Computed values

Ac₃CoO₆ (Cmc2₁)
functional: r²SCAN
remark: the magnetic order is undecided
net moment: 0.40 μB/atom

tetragonal BiOCl (P4/nmm)
functional: r2SCAN+rVV10
volume: 18.6 Å³/atom
measured: volume = 18.59 Å³/atom (diffraction)

AgCu₂PSe₄ (I4̄2m)
functional: HSE
calculated least direct gap: 1.40 eV
calculated band gap with spin-orbit coupling: 1.36 eV
density: 5.47 g/cm³
energy above competing phases: -3 meV/atom

SrMg7Cd8Te8Se8 (P1)
functional: HSEsol
energy of formation: -0.96 eV/atom

columbite-type MgV2O6 (Pbcn)
functional: r²SCAN
electronic permittivity: 5.60
lowest optical vibration at Γ: 75 cm⁻¹
highest vibration at Γ, with the longitudinal shift: 957 cm⁻¹

CdBeSe₂ (Pna2₁), Va_Cd⁰, at the Cd-rich extreme
functional: r2SCAN+rVV10
defect formation energy: 3.81 eV

CaCuBi (P6₃/mmc)
functional: r²SCAN
density: 6.97 g/cm³
energy above competing phases: 51 meV/atom
cohesive energy: 3.33 eV/atom
states at Fermi level: 0.03 per eV per atom

InGa₃₅N₃₆ (P3m1)
functional: r2SCANh
volume: 11.4 Å³/atom